First-principles data

- Al6 As3 P2 Sb1 in Cm: GGA-PBEsol volume 23.0 Å³ per atom
- InP, (110) film, about 8 Å thick, with Sb for the outermost P: HSE06@PBE electron affinity 3.53 eV
- SrPtAs (strontium platinum arsenide) in P63/mmc, (11-20) slab, film 4.2 angstroms in thickness: LDA surface energy 0.98 J/m²
- Mg-Sn compound Mg3Sn in Cmmm: GGA-PBE density of states within about 0.4 eV of the Fermi level 0.409 states/eV per atom, shear modulus (Hill average) 20.13 GPa, Young's modulus (Hill average) 52.00 GPa, highest zone-centre vibration of the computed cell 241.9 cm⁻¹
- Ag-Ru compound AgRu in P-6m2: r²SCAN density of states within about 0.2 eV of the Fermi level 1.315 states/eV per atom, mean Fermi velocity 3.563 10⁵ m/s
- BAlNP in R3m, (11-20) surface, 4.7 Å film: PET-MAD-S 1.6 (machine-learned potential) surface energy 1.62 J/m²
- HfMoC in P3m1, (11-20) surface, 4.7 Å film: GGA-PBE density of states within about 0.2 eV of the Fermi level 0.632 states/eV per atom
- Ga3 S1 Sb3 Se6 Te2, two-dimensional crystal: HSE06@PBE calculated band gap 0.57 eV
- GeIn2Te4, sheet: LDA work function 5.31 eV
- TiPdGe (titanium palladium germanide) in P-62m, (10-10) slab, film 18.9 angstroms in thickness: GGA-PBEsol work function 4.43 eV
- Mg3ZnO4 in Pmm2, N substituting for O (site 3 of 4), 1 in 16: SevenNet-0 (machine-learned potential) substitution energy 4.95 eV
- Nb2WO8 (niobium tungsten oxide) in Cmmm: PET-OMat-S (machine-learned potential) volume 12.4 Å³ per atom
- Mn-Zn compound MnZn3 in P63/mmc, (0001) slab, film 6.5 angstroms in thickness: GGA-PBE surface energy 0.99 J/m²
- ordered Cs2Hf0.5Zr0.5Br6 in R-3m: r²SCAN (remark: doubtful: it includes the strain energy of another functional's geometry) formation energy -2.05 eV per atom
- ordered W0.5Mo0.5Se2 in P-6m2, neutral point defect V_Se (next to 3 W), supercell of 24 atoms: PBE+D3(BJ) calculated widest gap near the Fermi level 0.548 eV, calculated gap between filled and empty levels 0.548 eV [experimental value: W0.5Mo0.5Se2 (monolayer, P63/mmc): optical gap = 1.57 eV (monolayer, 300 K, photoluminescence)]
- chalcopyrite BeSnAs2, (110) slab, film 11.9 angstroms in thickness: GGA-PBEsol electron affinity 4.62 eV